{"compound": "ZnInF6", "space_group": "R-3", "method": "hybrid DFT (HSE06)", "volume [Å³ per atom]": 15.3}
{"compound": "HfV2In4", "space_group": "I4/mmm", "method": "HSE03+SOC", "volume [Å³ per atom]": 19.3}
{"compound": "La2NiZn", "space_group": "Amm2", "system": "under biaxial strain of +3% in the (001) plane", "method": "DFT (PBEsol)", "volume [Å³ per atom]": 24.6}
{"compound": "Ni4Au", "space_group": "R-3m", "method": "DFT (PBEsol)", "volume [Å³ per atom]": 12.0}
{"compound": "Ga3B2P3Sb2", "space_group": "R3m", "method": "PET-OMAD-S (machine-learned potential)", "volume [Å³ per atom]": 19.2}
{"compound": "RuCuAl2", "space_group": "Fm-3m", "method": "SCAN", "volume [Å³ per atom]": 12.8}
{"compound": "PtZnF6", "space_group": "R-3", "method": "PET-OMat-S+D3(BJ) (machine-learned potential)", "volume [Å³ per atom]": 12.6, "observed": "volume = 12.37 Å³/atom (diffraction)"}
{"compound": "Bi3SbSe6", "space_group": "Pm", "method": "PET-MAD-S 1.6+D3(BJ) (machine-learned potential)", "volume [Å³ per atom]": 28.4}
{"compound": "K4Na2PAs", "space_group": "P-6m2", "method": "hybrid DFT (HSE06)", "volume [Å³ per atom]": 31.6}
{"compound": "NaVTe3", "space_group": "C222_1", "method": "DFT (PBEsol)", "volume [Å³ per atom]": 27.7}
{"compound": "TlAuI2", "space_group": "C2/m", "method": "AM05", "remark": "doubtful: it relaxed to a cell whose proportions differ from the given one's by over 8%", "volume [Å³ per atom]": 42.4}
{"compound": "Zn3MoO6", "space_group": "R3", "method": "r²SCAN+D3(BJ)-ATM", "volume [Å³ per atom]": 10.7}
{"compound": "GaN (gallium(III) nitride)", "space_group": "P6_3/mmc", "method": "vdW-DF3-opt1", "volume [Å³ per atom]": 9.7, "observed": "GaN (P63mc): volume = 11.52 Å³/atom (diffraction)"}
{"compound": "CsKMnF2Cl4", "space_group": "I-4m2", "method": "DFT (PBEsol)", "volume [Å³ per atom]": 25.0}
{"compound": "W2Ta2C3", "space_group": "C2/m", "method": "DFT (PBEsol)", "volume [Å³ per atom]": 11.6}
{"compound": "BaSr3S4", "space_group": "P4/mmm", "system": "under 2 GPa", "method": "r²SCAN0", "volume [Å³ per atom]": 27.9}